Simulation summary

A sheet of WMoSe3Te [Pmn21] (2 layers) was studied in rev-vdW-DF2, where its calculated band gap equals 0.94 eV. Within PBE0@PBE, an YNbO4(001) slab [P2/c] (10.5 Å film) is found to have a calculated band gap of 6.25 eV. In experiments on bulk YNbO4 (monoclinic fergusonite, C2/c), the band gap is 4.55 eV (powder, UV-vis diffuse reflectance). A sheet of WMoSSe3 [Cm] (2 layers) was studied in HSE06@PBE, where its calculated band gap equals 1.82 eV. The (110) surface of zinc-blende GaAs [F-43m] (8.1 Å film) was studied in PBE0@PBE, where its calculated band gap equals 2.34 eV. In experiments on bulk GaAs (F-43m), the band gap is 1.4 eV (300 K). MnBiFeRuO6 [R3] was studied in PBE (remark: not the ground state; doubtful: so small a gap may close between the k-points), where its calculated band gap equals 0.07 eV. PtAsF [P3m1] was studied in HSE06@PBE, where its calculated band gap equals 0.89 eV. B4SbP3 [P-43m] was studied in HSE06@PBE, where its calculated band gap equals 1.58 eV. Within PBE0@PBE, a sheet of Hf3Zr2S9Se [Cm] (1 layer) is found to have a calculated band gap of 2.72 eV.